Calculated properties

Formula	Symmetry	System	Method	Remark	Result	observed
trigonal Sn2TiS6	P-3m1, trigonal	vanadium incorporated on the Ti sublattice, 1 in every 4 substituted	PBE+D3(BJ)	-	lattice constant a 3.570 Å; lattice constant c 17.13 Å; mean distance from the doped site to its 6 nearest neighbours 2.422 Å; change in volume per atom -0.942 %	-
monoclinic ordered Sn0.25Ge0.75S0.25Se0.75	Pm, monoclinic	As incorporated on the Se sublattice (AsSe) (next to 2 Ge and 1 Sn), 1 in every 12 substituted	MACE-MPA-0 (machine-learned potential)	doubtful: it includes the strain energy of another functional's geometry	substitution energy 1.03 eV	-
monoclinic ordered Ge0.25Si0.75(001) surface	C2/m, monoclinic	13.4 Å layer with hydrogen surface passivation	r2SCAN	doubtful: it includes the strain energy of another functional's geometry	surface energy relative to the bulk and H2 molecules 0.508 J/m²	-
tetragonal Fe2CsSiAs(100) surface	I4mm, tetragonal	5.5 Å thick film	PBEsol	-	net magnetic moment 0.77 μB/atom	-
Li2MgMn3O8	R-3m	-	PBE	-	largest spin moment on one atom 2.874 μB	Li2MgMn3O8 (cation-ordered cubic spinel, P4332): ordered moment = 3 μB (powder, for Mn, 1.8 K, SQUID magnetisation isotherm up to 7 T)
tetragonal calcium titanium oxide	I4/mcm, tetragonal	-	r2SCAN	-	formation energy -3.47 eV/atom	CaTiO3 (Pnma): formation enthalpy = -1661 kJ/mol, or -3.442 eV/atom (298 K, Kubaschewski's thermochemical tables)
tetragonal ThHfSi2O8(100) surface	I-4m2, tetragonal	3.4 Å thick film	r2SCAN	-	surface energy 1.01 J/m2	-
hexagonal Rh6LuLaB4	P6/mmm, hexagonal	-	optB88-vdW	doubtful: it includes the strain energy of another functional's geometry	energy of mixing from LaRh3B2 and LuRh3B2 in the P6/mmm structure 7.413 meV/atom	-
MoSi2-type ZnTi2(001) surface	-	5.4 Å thick film	r2SCAN	doubtful: it includes the strain energy of another functional's geometry	surface energy 2.68 J/m2	-
monoclinic yttrium orthoniobate(001) surface	P2/c, monoclinic	10.5 Å thick film	BLYP	-	ionization energy 7.04 eV	-
InGaSSe	R3m	-	SevenNet-0+D3(BJ) (machine-learned potential)	-	shear modulus (Hill average) 14.13 GPa; Young's modulus (Hill average) 37.01 GPa; elastic constant C11 72.95 GPa; elastic constant C12 30.62 GPa; elastic constant C13 13.60 GPa; elastic constant C33 44.79 GPa	-
2H-tin(IV) sulfide	P-3m1, trigonal	2D slab, 2 layers thick	PBE+D3(BJ)	-	ionization energy 6.73 eV	SnS2 (P-3m1): ionisation energy = 6.44 eV (single crystal, 300 K, slight surface contamination, possible band bending, XPS)
orthorhombic Au3Na2(100) surface	Immm, orthorhombic	9.5 Å thick film	PBE	-	work function 3.86 eV	-
trigonal Pb3SnC2Ge2(11-20) surface	P3m1, trigonal	10.3 Å thick film	PBE	-	mean distance to the nearest neighbour 2.442 Å; distance between the film's outermost nuclei 9.756 Å; shortest distance between two atoms 2.224 Å	-
L12 Co3Ta(111) surface	-	6.2 Å thick film	WC	-	density of states within about 0.2 eV of the Fermi level 1.750 states/eV per atom	-
monoclinic NiCdCl4	C2/m, monoclinic	2D slab, 1L	rVV10	-	largest spin moment on one atom 1.478 μB	-
orthorhombic MoZrS4	Pmmn, orthorhombic	2D slab, 2 layers thick	LDA	-	density of states within about 0.2 eV of the Fermi level 0.624 states/eV per atom	-
tetragonal ordered MgS0.8Te0.2(100) surface	I-4m2, tetragonal	4.1 Å thick film	HSE06	-	ionization energy 4.95 eV	-
In2AlP2As	P3m1	(11-20) surface, 4.2 Å film	SevenNet-0 (machine-learned potential)	-	surface energy 0.48 J/m2	-
rhombohedral AlGaO3	R3c, rhombohedral	neutral Al-on-Ga antisite (AlGa), 40-atom supercell, referenced to the pure elements	PBE+D3(BJ)	doubtful: it includes the strain energy of another functional's geometry	formation energy -2.92 eV	-
zinc-blende ZnTe(110) surface	-	17.5 Å thick film	PBE	-	mean distance to the nearest neighbour 2.648 Å; distance between the film's outermost nuclei 15.69 Å; shortest distance between two atoms 2.616 Å	-
tetragonal Ba2K5Sb3(100) surface	I4/mmm, tetragonal	5.8 Å thick film	PBEsol	-	mean distance to the nearest neighbour 3.431 Å; distance between the film's outermost nuclei 8.997 Å; shortest distance between two atoms 3.368 Å	-
tetragonal Ge2SiN4	I-42d, tetragonal	Al incorporated on the Ge sublattice (AlGe), 1 in every 8 substituted	PBE	doubtful: it includes the strain energy of another functional's geometry	substitution energy -1.68 eV	-
TaNbN2	Pmma	Zr substituting for Nb, 1 in 8	PBE	-	substitution energy -0.97 eV	-
hexagonal AlNiY(10-10) surface	P-62m, hexagonal	6.0 Å thick film	r2SCAN	-	work function 2.87 eV	-
monoclinic GaAgBr4	C2/m, monoclinic	2D slab, 2 layers thick	HSE06@PBE	-	electron affinity 4.58 eV	-
NiAs-type nickel bismuthide	P6_3/mmc, hexagonal	As incorporated on the Bi sublattice (AsBi), 1 in every 16 substituted	PBEsol	-	density of states within about 0.4 eV of the Fermi level 0.602 states/eV per atom	-
monoclinic Al2GaIn2ScN6	Cm, monoclinic	-	PBEsol	-	mean electron effective mass 0.22 m_e	-
tetragonal Ru2YSi2	I4/mmm, tetragonal	-	rev-vdW-DF2	-	density of states within about 0.4 eV of the Fermi level 0.495 states/eV per atom	-
TiSnS4	P2/m	-	PBE+D3(BJ)	-	volume 20.5 Å³/atom	-
L10 CoPt	P4/mmm	(110) surface, 11.3 Å film	PBEsol	-	surface energy 2.59 J/m2	-
Hf2Zr3S10	-	sheet	r2SCAN+D3(BJ)	-	ionization energy 6.78 eV	-